First-principles data

Q: What does PBEsol give for Rh2Co4CuAl7 [Amm2]?
A: The atomic volume is 12.1 Å3/atom.

Task: estimate the PBE result for monoclinic Nb2TaAsP2 [Cm, monoclinic] (uniaxial [100] strain of +1%).
Answer: length of lattice vector a 12.15 Å, lattice parameter b 3.370 Å, unit-cell parameter c 10.14 Å, mass per unit volume 8.404 g/cm³, mean distance to the closest neighbouring atom 2.557 Å and shortest Ta–X distance (X in the first shell) 2.551 Å

Task: estimate the LDA result for B4As3Sb [Cm] (-3% biaxial strain in the (001) plane, other dimensions held).
Answer: strain-induced change in total energy 30.19 meV per atom and mean in-plane stress (negative in compression) -11.87 GPa

Task: estimate the LDA result for an atomically thin sheet of PbSb2Te4.
Answer: calculated minimum direct energy gap 0.996 eV

Q: What does PET-OMat-S+D3(BJ) (machine-learned potential) give for trigonal K2TeO3 [P-3, trigonal] (-3% equibiaxial strain in (0001))?
A: The atomic volume is 19.3 Å3/atom.
Experiment gives unstrained K2TeO3 (P-3) a volume of 20.11 Å³/atom (diffraction).

Q: What does PBEsol give for hexagonal FeZr6Te2 [P-62m, hexagonal] (+3% strain along the [1-100] axis, no transverse cell relaxation) (remark: doubtful)?
A: The uniaxial normal stress (compression negative) is 5.688 GPa.

Task: estimate the PBEsol result for AuCu5Sn4Bi2 [Cm].
Answer: density of states N(E) averaged over approximately EF ± 0.4 eV 0.374 states/eV per atom

Task: estimate the LDA result for orthorhombic Sn2PI [Pmc2_1, orthorhombic] (-2.25% biaxial strain in (100), no Poisson relaxation) (remark: doubtful: it includes the strain energy of another functional's geometry).
Answer: strain-induced change in total energy -7.870 meV per atom

Q: What does LDA give for HfZrTiSe6 [P3m1] (remark: doubtful: it includes the strain energy of another functional's geometry)?
A: The formation energy is -1.26 eV/atom.

Q: What does PBE give for tetragonal HfBa2O4 [I4/mmm, tetragonal] (remark: doubtful)?
A: The εs is 30.4.

Q: What does r²SCAN give for monoclinic HfCr2O5 [C2/c, monoclinic]?
A: The maximum local spin moment is 2.900 μ_B.

Q: What does PBEsol give for orthorhombic SnTiPb2O6 [Pmm2, orthorhombic] (under 2 GPa)?
A: The atomic volume is 12.9 Å3/atom.

Q: What does r²SCAN give for bcc Cs?
A: The density of states N(E) averaged over approximately EF ± 0.2 eV is 1.181 states/eV per atom and the Fermi velocity averaged over the Fermi surface is 6.133 10⁵ m/s.

Q: What does PBEsol give for orthorhombic Cd3Pb2S4Se [Imm2, orthorhombic] (+1.5% biaxial strain in (001), no Poisson relaxation)?
A: The calculated VBM–CBM gap is 1.02 eV.

Q: What does r²SCAN+rVV10 give for monoclinic SnSi5 [P2_1/m, monoclinic] (+1% equibiaxial strain in (001))?
A: The harmonic average of the effective mass of holes over crystal directions is 0.234 m₀, the strain-induced change in total energy is 2.700 meV per atom and the mean in-plane stress (negative in compression) is 1.897 GPa.

Task: estimate the PBE result for rhombohedral Al3Ga4P3As4 [R3m, rhombohedral].
Answer: length of lattice vector a 3.989 Å, unit-cell parameter c 68.37 Å, mass per unit volume 3.978 g/cm³ and mean distance to the closest neighbouring atom 2.420 Å